According to PET-MAD-S 1.6 (machine-learned potential), BiPbFr (Imm2) (remark: doubtful: it relaxed to a cell whose proportions differ from the given one's by over 8%) has a volume per atom of 44 Å^3/atom.
According to HISS+SOC, a Pb6STe5(10-10) slab (P-3m1) (thickness t = 11.7 Å) has a calculated band gap of 0.6 eV.
At the MS2 level, neutral antisite palladium on the bismuth sublattice in PdBi2 (Pa-3) (24-site supercell, μ_Bi at the Bi-rich limit) (remark: doubtful: it includes the strain energy of another functional's geometry) shows a formation energy of 2.0 eV.
At the SevenNet-0 (machine-learned potential) level, the (110) surface of RuFeP4 (P2/m) (7.3 Å film) shows a surface energy per unit area of 0.7 J/m².
According to DFT (PBEsol), a RhIrW2(1 0 0) slab (I4/mmm) (thickness t = 5.8 Å) has a WF of 4.8 eV.
According to r2SCAN meta-GGA, an Ag2CaTeSe4(1 1 0) slab (Imma) (thickness t = 8.5 Å) has a valence band maximum below the vacuum level of 4.9 eV.
According to DFT (PBEsol), Al3Zr5 (Fmmm) has a formation enthalpy of -0.3 eV/atom. In the lab, Al3Zr5 (I4/mcm) shows a formation enthalpy of -384 kJ/mol (Knudsen effusion).
According to DFT-LDA, MgZrPtAg (F-43m) has a density of states N(E) averaged over approximately EF ± 0.2 eV of 0.708 states/eV per atom and a ⟨vF⟩ of 4.195 10⁵ m/s.
According to DFT (PBEsol), tungsten at the molybdenum position in MoNb4Si3 (C2/c) (1-in-4 replacement) has a density of states N(E) averaged over approximately EF ± 0.4 eV of 0.577 states/eV per atom.
According to DFT (PBEsol), NbTiSb (I4mm) has an elastic stiffness constant C13 of 92.76 GPa, an elastic stiffness constant C33 of 311.4 GPa, an elastic stiffness constant C44 of 82.00 GPa, an isotropic Poisson ratio (VRH) of 0.268, a polycrystalline P-wave velocity of 5.714 km/s and a vt (polycrystal) of 3.218 km/s.
At the DFT-LDA level, tin disulfide (SnS2) (Fm-3m) shows a density of states N(E) averaged over approximately EF ± 0.4 eV of 0.928 states/eV per atom.
According to DFT (PBEsol), Ga3Ni12V (P4/mmm) has an elastic stiffness constant C13 of 178.6 GPa, an elastic stiffness constant C33 of 287.7 GPa, an elastic stiffness constant C44 of 135.8 GPa, a largest atomic spin magnetic moment of 0.239 Bohr magnetons and an isotropic Poisson ratio (VRH) of 0.307.
According to r2SCAN meta-GGA, La6CSb2 (Fm-3m) has a density of states N(E) averaged over approximately EF ± 0.2 eV of 1.199 states/eV per atom.
According to r2SCAN+rVV10+SOC, cadmium at the silver position in Ag2GeS3 (Cm) (1-in-12 replacement) (remark: doubtful: it includes the strain energy of another functional's geometry) has an energy of substitution of -0.2 eV.
At the BLYP level, a (110) slab of B4CO4 (about 12 Å thick, orientation given in the ordered crystal's axes, with selenium in place of the outermost oxygen) shows a CBM depth below vacuum of 3.5 eV.
At the DFT (PBEsol) level, aluminum at the tin position (site 1 of 2) in ordered Sn0.2Ge0.8 (Cm) (1-in-6 replacement) shows a density of states N(E) averaged over approximately EF ± 0.4 eV of 0.144 states/eV per atom.
At the r2SCAN meta-GGA level, a (110) film of RuPtNi2Al2 (about 8 Å thick, with Ag for the outermost Al) shows a net spin moment of 0.2 Bohr magnetons per atom.
At the HSE06 hybrid DFT level, a neutral yttrium self-interstitial in YLi2RbCl6 (R-3) (40-atom cell, chemical potentials of the pure elements) (remark: doubtful: it includes the strain energy of another functional's geometry) shows a formation energy of 2.5 eV.
At the HSE06 hybrid DFT level, ruthenium at the tantalum position in 1T-tantalum disulfide (1-in-9 replacement) shows a density of states N(E) averaged over approximately EF ± 0.4 eV of 0.315 states/eV per atom.
According to SevenNet-l3i5+D3(BJ) (machine-learned potential), the (110) surface of ZrGeO4 (I41/amd) (7.1 Å film) has a surface energy per unit area of 1.4 J/m².
According to r2SCAN meta-GGA, LiAl2Pt3Pd6 (C2/m) has a volumetric mass density of 12.27 g/cm3, a mean nearest-neighbour (NN) spacing of 2.691 Å, a lattice parameter a of 9.512 Å, a lattice parameter b of 5.447 Å, a cell parameter along the c axis of 6.713 Å and an angle between the a and c axes of the conventional cell of 90.56 deg.
At the r2SCAN+rVV10 level, an Al2Co5Ti3(1 1 0) slab (P4/mmm) (thickness t = 8.2 Å) (remark: doubtful) shows a WF of 4.5 eV.
At the r2SCAN+rVV10 level, a SnCoTi(11-20) slab (P6_3/mmc) (thickness t = 8.8 Å) shows a density of states N(E) averaged over approximately EF ± 0.2 eV of 1.004 states/eV per atom.
According to HSE06 hybrid DFT, LuLiSe2 (R-3m) has a volume per atom of 22 Å^3/atom.